Computed values

hibonite (Al₁₂CaO₁₉) by r²SCAN => formation energy from the elements -3.3 eV per atom; vs expt.: formation enthalpy -10720 kJ/mol (298 K, alkali borate solution calorimetry at 1063 K)
Cu₂TiP₂ (P-3m1) by r²SCAN => formation energy from the elements -0.6 eV per atom
In₂CdAg₂S₅ (P2₁) by r²SCAN => formation energy from the elements -0.6 eV per atom
GaRbO₂ (R-3m) by r²SCAN => formation energy from the elements -1.8 eV per atom
ThSi2-type YbSi₂ by r2SCAN+rVV10 => formation energy from the elements -0.6 eV per atom
Mg₂Y (P4/nmm) by r²SCAN => formation energy from the elements 0.0 eV per atom; vs expt.: Mg2Y (P63/mmc): formation enthalpy -42.61 kJ/mol (calorimetry)
Be5CN2 (I-4m2) by r²SCAN => formation energy from the elements -0.8 eV per atom
BiAl3O6 (P-3) by r2SCAN+D4 => formation energy from the elements -2.8 eV per atom
Pd₂Sm₅Sb (I4/mcm) by r²SCAN => formation energy from the elements -0.8 eV per atom
α-Cu₂BaS₂ by r²SCAN => formation energy from the elements -1.1 eV per atom
FeRu4Si5 (R-3m) by r²SCAN => formation energy from the elements -0.5 eV per atom
GdNaS₂ (R-3m) by PBEsol => formation energy from the elements -1.9 eV per atom
YScO2Te (Cmcm) by HSE06 => formation energy from the elements -3.0 eV per atom
NaCl-type SnAs by PBE => formation energy from the elements -0.1 eV per atom
ThBa₂N₂ (P-3m1) by r2SCAN+rVV10 => formation energy from the elements -1.1 eV per atom
B2 AlRh by r²SCAN => formation energy from the elements -1.2 eV per atom; vs expt.: formation enthalpy -212.7 kJ/mol (powder, direct synthesis calorimetry)
SnAl₂GaZr₂ (Pmma) by r²SCAN => formation energy from the elements -0.4 eV per atom
TaNi6Sn (P4/mmm) by r²SCAN => formation energy from the elements -0.2 eV per atom
PtMg₂ (I4/mmm) by r²SCAN => formation energy from the elements -0.7 eV per atom; vs expt.: PtMg2 (I4/mcm): formation enthalpy -195.6 kJ/mol, or -0.6758 eV/atom (powder, 298 K, solution calorimetry in tin)
SnO2 (P42/nmc) by HSE06+D3 => formation energy from the elements -1.6 eV per atom; vs expt.: SnO2 (P42/mnm): formation enthalpy -138.1 kcal/mol (291 K)
LuSbO₄ (Cmmm) by r2SCAN+rVV10 => formation energy from the elements -2.6 eV per atom
Bi₅Ag₃I₁₂ (R3), nonmagnetic calculation by r²SCAN => formation energy from the elements -0.4 eV per atom
Bi₂LuO₄Cl (P4/mmm) by r²SCAN => formation energy from the elements -2.2 eV per atom
marcasite FeS2 (Pnnm) by r²SCAN => formation energy from the elements -0.5 eV per atom; vs expt.: formation enthalpy -169.4 kJ/mol, or -0.5852 eV/atom (marcasite, 298 K)